{"formula": "Ga3Co", "sg": "P4_2/mnm", "xc": "MACE-MPA-0 (machine-learned potential)", "average volume per atom [A^3/atom]": 16, "experiment": "volume 15.64 Å³/atom (diffraction)"}
{"formula": "ordered AcOBr0.5Cl0.5", "sg": "P4mm", "xc": "MACE-MPA-0+D3(BJ) (machine-learned potential)", "average volume per atom [A^3/atom]": 21}
{"formula": "In4Se3S", "sg": "C2/m", "xc": "PBEsol+D3", "average volume per atom [A^3/atom]": 28}
{"formula": "ordered Ba1.5Sr0.5In2O5", "sg": "P1", "xc": "DFT (PBE)", "average volume per atom [A^3/atom]": 17}
{"formula": "HfOS", "sg": "P2_13", "xc": "CHGNet 0.3.0 (machine-learned potential)", "average volume per atom [A^3/atom]": 15}
{"formula": "Ta2HfC3", "sg": "P-3m1", "xc": "DFT (PBEsol)", "average volume per atom [A^3/atom]": 11}
{"formula": "In2Zn4AgCuSe8", "sg": "Amm2", "xc": "DFT (PBEsol)", "average volume per atom [A^3/atom]": 24}
{"formula": "delta-TiN", "xc": "DFT (PBE)", "average volume per atom [A^3/atom]": 10, "experiment": "volume 9.51 Å³/atom (diffraction)"}
{"formula": "ordered Mg1.5Zn0.5In", "sg": "P-62m", "xc": "DFT (PBE)", "average volume per atom [A^3/atom]": 22}
{"formula": "In2Sc3YP3N3", "sg": "C2/m", "xc": "DFT (PBEsol)", "average volume per atom [A^3/atom]": 17}
{"formula": "ordered Cd0.2Hg0.8S", "sg": "F222", "xc": "PET-MAD-S 1.6+D3(BJ) (machine-learned potential)", "average volume per atom [A^3/atom]": 26}
{"formula": "ordered CdTe0.25S0.75", "sg": "P-43m", "xc": "PET-OMAD-S+D3(BJ) (machine-learned potential)", "average volume per atom [A^3/atom]": 26}
{"formula": "Na3LiF4", "sg": "Pm-3m", "xc": "DFT (r2SCAN)", "average volume per atom [A^3/atom]": 11}
{"formula": "CuS2", "sg": "Pa-3", "xc": "SevenNet-l3i5 (machine-learned potential)", "average volume per atom [A^3/atom]": 16, "experiment": "volume 16.17 Å³/atom (diffraction)"}
{"formula": "PaSb2", "sg": "P4/nmm", "xc": "DFT (PBEsol)", "average volume per atom [A^3/atom]": 26}
{"formula": "AlGaInN3", "sg": "P2_1", "xc": "DFT (r2SCAN)", "average volume per atom [A^3/atom]": 12}
{"formula": "Al3Ga3As4P2", "sg": "P1", "xc": "DFT (PBEsol)", "average volume per atom [A^3/atom]": 22}
{"formula": "zinc-blende GaAs", "sg": "F-43m", "xc": "DFT (r2SCAN)", "average volume per atom [A^3/atom]": 23, "experiment": "volume 22.59 Å³/atom (diffraction)"}
{"formula": "HgCd2SeTe2", "sg": "P3m1", "xc": "Stillinger-Weber (force field)", "average volume per atom [A^3/atom]": 32}
{"formula": "PtSn4", "sg": "Ccce", "xc": "DFT (LDA)", "average volume per atom [A^3/atom]": 23, "experiment": "volume 23.39 Å³/atom (diffraction)"}
{"formula": "NbPbO3", "sg": "Pm-3m", "xc": "MACE-MPA-0 (machine-learned potential)", "average volume per atom [A^3/atom]": 14}
{"formula": "PbSnAl2Y4Si4", "sg": "P-1", "xc": "AM05", "average volume per atom [A^3/atom]": 21}
{"formula": "ordered K0.5Na1.5BaSnO4", "sg": "P1", "xc": "PBE+D3(BJ)", "average volume per atom [A^3/atom]": 16}
{"formula": "PtSnS2Se2", "sg": "Pm", "xc": "SevenNet-l3i5+D3(BJ) (machine-learned potential)", "average volume per atom [A^3/atom]": 21}
{"formula": "ordered Cd0.25Mg0.75Se", "sg": "P-43m", "xc": "PET-OMat-S (machine-learned potential)", "average volume per atom [A^3/atom]": 28}
{"formula": "rock-salt NbC", "sg": "Fm-3m", "xc": "DFT (r2SCAN)", "average volume per atom [A^3/atom]": 11, "experiment": "volume 11.16 Å³/atom (diffraction)"}
{"formula": "ordered Hf2TiSi0.5Ge0.5O8", "sg": "Pmmm", "xc": "MACE-MPA-0 (machine-learned potential)", "average volume per atom [A^3/atom]": 11}
{"formula": "GaB3SbP3", "sg": "R3m", "xc": "MACE-MPA-0 (machine-learned potential)", "average volume per atom [A^3/atom]": 15}
{"formula": "ordered Ge0.5Sn2Si0.5N4", "sg": "Pm", "xc": "DFT (PBEsol)", "average volume per atom [A^3/atom]": 15}
{"formula": "L12 Fe3Ni", "sg": "Pm-3m", "xc": "DFT (PBEsol)", "average volume per atom [A^3/atom]": 11}
{"formula": "ordered Zn0.6Cd0.4S0.8Se0.2", "sg": "Cm", "xc": "Stillinger-Weber (force field)", "average volume per atom [A^3/atom]": 22}
{"formula": "VS2", "sg": "P6_3/mmc", "xc": "PBE+D3(BJ)", "average volume per atom [A^3/atom]": 16}